Q: What does optB88-vdW give for Y2RuCoZn in Imm2 (remark: doubtful: it includes the strain energy of another functional's geometry)?
A: The formation energy from the elements is -0.4 eV atom⁻¹.

Q: What does SevenNet-0 (machine-learned potential) give for H<sub>4</sub>ZnO<sub>2</sub>Br<sub>2</sub> in C2/m, No. 12?
A: The minimum optical phonon frequency ω<sub>min</sub> at the Γ point (imaginary modes negative) is -82.92 cm^-1.

Q: What does PBEsol give for ordered Rb<sub>0.5</sub>Na<sub>0.5</sub>CaP in P4mm, No. 99 (remark: doubtful)?
A: The ε<sub>∞</sub> (isotropic average) is 6.181 and the polarization-averaged long-wavelength refractive index is 2.486.

Q: What does PBEsol give for Zr<sub>2</sub>Mo<sub>2</sub>C<sub>3</sub> in R-3m, No. 166?
A: The formation energy from the elements is -0.6 eV atom⁻¹.

Task: estimate the DSH result for HfZrSnS6 in R3 (at 2 GPa).
Answer: theoretical energy band gap 1.3 eV

Task: estimate the HSE06 result for CdZn2S3 in Cc.
Answer: volume per atom 22 Å³ per atom

Q: What does PBEsol give for SnTiO3 in P21/m?
A: The static relative permittivity is 27.

Q: What does HSE06 give for KCuCl<sub>2</sub> in I-42d, No. 122?
A: The volume per atom is 26 Å³ per atom.

Q: What does PET-OMAD-S (machine-learned potential) give for RbNbS<sub>3</sub> in Amm2, No. 38 (remark: without LO-TO splitting)?
A: The maximum zone-center phonon frequency (no LO-TO splitting) is 404 cm^-1.

Task: estimate the r2SCAN+rVV10 result for B33 NiTi (ε<sub>biax</sub> = -1.5% in the (001) plane).
Answer: volume per atom 13 Å³ per atom
Experimentally, unstrained NiTi (P21/m) has a volume of 13.69 Å³/atom (diffraction).

Task: estimate the HSE06 result for CaF2-type cobalt disilicide (+4.5% shear deformation between [110] and [001]).
Answer: electronic density of states near the Fermi level (within about 0.2 eV) 0.265 states/eV per atom, average Fermi velocity 9.453 10⁵ m/s, strain energy E<sub>s</sub> 8.039 meV atom⁻¹ and shearing stress (τ) 4.359 GPa

Task: estimate the r2SCAN result for ordered SrTe<sub>0.25</sub>Se<sub>0.75</sub> in R-3m, No. 166 (remark: without LO-TO splitting).
Answer: maximum zone-center phonon frequency (no LO-TO splitting) 186 cm^-1

Q: What does HSE06 give for SnGeSiO<sub>6</sub> in P312, No. 149?
A: The theoretical energy band gap is 4.3 eV.

Q: What does PBEsol+D3 give for InZnGaAl<sub>2</sub> in I4mm, No. 107?
A: The electronic density of states near the Fermi level (within about 0.2 eV) is 0.360 states/eV per atom.

Task: estimate the r2SCAN+D3(BJ) result for Te<sub>4</sub>As<sub>3</sub>PI<sub>4</sub> in P3m1, No. 156 (under uniaxial strain of +2.4% in the [1-100] direction).
Answer: strain energy E<sub>s</sub> 3.144 meV atom⁻¹ and applied uniaxial stress (σ > 0 for tension) 1.319 GPa

Q: What does r2SCAN give for CaZnC<sub>2</sub>N<sub>4</sub> in R-3m, No. 166 ((1+1) SL)?
A: The volume per atom is 12 Å³ per atom.

Q: What does PET-OMAD-S (machine-learned potential) give for Mg<sub>4</sub>AlSn in P4/mmm, No. 123?
A: The bulk modulus B<sub>0</sub> is 40 GPa.

Task: estimate the PBEsol result for K2CaMgP2 in P-4m2 (remark: doubtful).
Answer: reciprocal of the direction-averaged inverse hole effective mass 2.134 m_e

Task: estimate the PBEsol result for HfAgSn<sub>2</sub> in P4/mmm, No. 123.
Answer: volume per atom 21 Å³ per atom

Q: What does r2SCAN give for InGa2AlN2Sb2 in Pm (remark: without LO-TO splitting)?
A: The maximum zone-center phonon frequency (no LO-TO splitting) is 804 cm^-1.

Task: estimate the LDA (VWN) result for VIrPb in F-43m, No. 216.
Answer: theoretical energy band gap 0.3 eV

Q: What does PET-MAD-S 1.6 (machine-learned potential) give for lead selenide (PbSe) in P2<sub>1</sub>/m, No. 11 (pressure: 1.5 GPa)?
A: The volume per atom is 32 Å³ per atom.
Measurements on PbSe (Fm-3m) at ambient pressure find a volume of 28.71 Å³/atom (diffraction).

Task: estimate the PET-OMat-S (machine-learned potential) result for CuAsSe in P-3m1, No. 164 (remark: without LO-TO splitting).
Answer: maximum zone-center phonon frequency (no LO-TO splitting) 240 cm^-1

Q: What does HSE06 give for RuNi2Cu in P-6m2 (+1% biaxial strain in the (11-20) plane, other dimensions held)?
A: The theoretical energy band gap is 0.0 eV.

Q: What does LDA give for CaCu<sub>4</sub>P<sub>2</sub> in R-3m, No. 166 (ε<sub>biax</sub> = +1% in the (0001) plane)?
A: The electronic density of states near the Fermi level (within about 0.2 eV) is 0.195 states/eV per atom.

Task: estimate the HSE06 result for Ag<sub>2</sub>GeTe<sub>3</sub> in Imm2, No. 44.
Answer: formation energy from the elements -0.1 eV atom⁻¹

Task: estimate the PBEsol result for ZrCo<sub>2</sub>As<sub>2</sub> in I4/mmm, No. 139 (remark: without LO-TO splitting).
Answer: maximum zone-center phonon frequency (no LO-TO splitting) 330 cm^-1

Q: What does HSE03 give for NiCo<sub>2</sub>Ge<sub>2</sub> in P3m1, No. 156?
A: The bulk modulus B<sub>0</sub> is 189 GPa.

Q: What does MGGAC give for Cs4AuI2Cl in P2/m (remark: doubtful)?
A: The m<sub>e</sub>* is 0.90 m_e.

Q: What does PBEsol give for BaCaLa<sub>2</sub>Rh in P4/mmm, No. 123?
A: The theoretical energy band gap is 0.0 eV.

Q: What does r2SCAN give for AgPF<sub>4</sub> in P4/mmm, No. 123?
A: The theoretical lowest direct band-gap energy E<sub>dir</sub> is 1.730 eV.

Task: estimate the GAM result for LiSrP in P4/nmm.
Answer: formation energy from the elements -0.5 eV atom⁻¹